formula; symmetry; system; expt.; functional; remark; result
ferruccite (NaBF4); Cmcm; -; volume = 12.11 Å³/atom (diffraction); CHGNet 0.3.0+D3(BJ) (machine-learned potential); -; volume per atom 11.8 Å^3/atom
WGeSi; I4mm, No. 107; (110) face, thickness t = 9.2 Å; -; PET-MAD-S 1.6 (machine-learned potential); -; E_surf 1.76 J/m^2
RbSbF6; R-3; (11-20) surface, 15.5 Å film; -; GGA-PBEsol; -; theoretical electronic band gap 5.09 eV
CaMg3; Fm-3m, No. 225; substitutional Zn impurity at the Mg site (next to 8 Mg), site fraction 1/24; -; r²SCAN; -; substitution energy 0.26 eV
LiCaP; P31m, No. 157; -; -; HSE; -; "theoretical widest gap in the density of states around EF 2.180 eV; theoretical highest occupied to lowest unoccupied eigenvalue gap 2.180 eV"
KNaTeO3; P3, No. 143; -; -; GGA-PBE; -; hole conductivity effective mass (directional harmonic mean) 1.868 m_0
Mg3Zn3SSe5; Cm; (010) surface, 12.3 Å film; -; GGA-PBE; -; E_vac − E_CBM 3.87 eV
ordered BaZr0.5Ti0.5O3; P4mm, No. 99; -; -; GGA-PBEsol; -; static εr 52.8
ordered Ga1.5Al1.5N2P; Cm, No. 8; -; -; PBE+D3(BJ); -; enthalpy of formation -0.66 eV per atom
SnO2 (tin dioxide); P3_121, No. 152; (0001) face, thickness t = 10.4 Å; SnO2 (P42/mnm): electron affinity = 4.8 eV; RPBE; -; E_vac − E_CBM 5.11 eV
BN (boron nitride); P-6m2, No. 187; substitutional Sn impurity at the B site (site 1 of 2), site fraction 1/18; undoped BN (P-6m2): optical gap = 6.04 eV (deep-UV cryogenic micro-photoluminescence of the exciton); rev-vdW-DF2; -; "theoretical widest gap in the density of states around EF 2.835 eV; theoretical highest occupied to lowest unoccupied eigenvalue gap 0.313 eV"
ordered Hf0.75Zr0.25O2; Pmm2, No. 25; substitutional Sc impurity at the Hf site (site 1 of 2), site fraction 1/6; -; revPBE; doubtful: it includes the strain energy of another functional's geometry; substitution energy 2.62 eV
Ni5Pd3Si2Ge6; Pm; -; -; optB86b-vdW; doubtful: it includes the strain energy of another functional's geometry; mixing enthalpy with respect to P21/m Pd4SiGe3 and P21/m Ni4SiGe3 24.71 meV/atom
Cu2TlTe2; I4/mmm; Ni substituting for Cu, 10% Ni; -; GGA-PBEsol; -; mean density of states in a window of roughly ±0.4 eV centred on EF 0.366 states/eV per atom
CuPt-ordered InP0.5As0.5; R3m, No. 160; neutral As vacancy, 28-atom supercell, elemental reference states; -; PET-OMat-S+D3(BJ) (machine-learned potential); -; E_form 1.98 eV
cubic cadmium sulphide; F-43m, No. 216; -; formation enthalpy = -147.6 kJ/mol (powder, 298 K, oxide melt drop solution calorimetry); GGA-PBEsol; -; enthalpy of formation -0.63 eV per atom
rutile-type manganese(II) fluoride; -; substitutional Se impurity at the F site, site fraction 1/16; -; RPBE; doubtful; "total spin magnetic moment of the cell 0.236 Bohr magnetons; largest local spin magnetic moment μ_spin 4.632 Bohr magnetons"
SnSi2Ge3; P3m1, No. 156; neutral Ge-on-Si antisite defect (site 1 of 2), 24-atom supercell, elemental reference states; -; GGA-PBEsol; -; E_form -0.08 eV
WP; I41md; (110) surface, 6.8 Å film; -; GGA-PBE; -; mean density of states in a window of roughly ±0.2 eV centred on EF 0.755 states/eV per atom
ZnInAl3; P-1, No. 2; -; -; LDA; -; mean density of states in a window of roughly ±0.4 eV centred on EF 0.396 states/eV per atom
ordered Cd0.5Zn0.5Se; P3m1, No. 156; (11-20) face, thickness t = 6.2 Å; -; rev-vdW-DF2; -; ionization potential 6.00 eV
Ga3AlN4; P3m1; neutral Al interstitial, 32-atom cell; Ga3AlN4 (alloy, P63mc): band gap = 3.95 eV (film, 106 nm, 300 K, spectroscopic ellipsometry); GGA-PBEsol; -; "theoretical widest gap in the density of states around EF 1.310 eV; theoretical highest occupied to lowest unoccupied eigenvalue gap 0.000 eV"
Ca6Ge2SO; Fm-3m; -; -; SevenNet-0 (machine-learned potential); doubtful: the cell and its end members may not have kept one structure; mixing enthalpy with respect to Pm-3m Ca3GeO and Pm-3m Ca3GeS 19.51 meV/atom
Cs2PbSnBrCl5; I4mm, No. 107; -; -; r²SCAN; -; theoretical electronic band gap 1.57 eV